First-principles data

rhombohedral bismuth(III) iodide by HSE06 hybrid DFT -> calculated band gap 3.1 eV; vs expt.: optical gap = 1.67 eV (rhombohedral R-3, single crystal)
rhombohedral ordered Hf₀.₅Zr₀.₅N (No. 166) by linear response in PBEsol -> electron-phonon coupling λ 0.67
tetragonal LaAu₃In₄ (No. 123), element: La by a learned potential, harmonic, on a structure that the potential relaxed and DFT didn't -> lowest optical phonon at Γ (negative if imaginary) by a learned potential 37 cm⁻¹, highest phonon at Γ without the LO shift by a learned potential 169 cm⁻¹, lowest phonon among the waves that double the cell (negative if imaginary) by a learned potential 24 cm⁻¹, most imaginary phonon (negative, or 0 if there is none) by a learned potential 0 cm⁻¹, top of the phonon spectrum by a learned potential 187 cm⁻¹, mean phonon frequency by a learned potential 102 cm⁻¹
YbSi2 (P6/mmm) by DFT (PBEsol) -> thermodynamic critical field at 0 K 0 mT
orthorhombic Mo₂IrB₂ (No. 71) by r2SCAN+rVV10 -> net magnetic moment 0.0 μB/atom
tetragonal TlBa₂TeO₆ (No. 87) by r2SCAN, for the best-conducting or the mean polarisation -> photon energy at which transitions between bands give an ε2 of 1 for the best-conducting or the mean polarisation 1.99 eV, energy of the lowest plasmon for the best-conducting or the mean polarisation 1.24 eV
monoclinic CaPbSb₂Br₄ (No. 11) by r2SCAN+rVV10 -> net magnetic moment 0.0 μB/atom
InRhTe2 (P-3m1) by r2SCAN+rVV10 -> calculated band gap 0.0 eV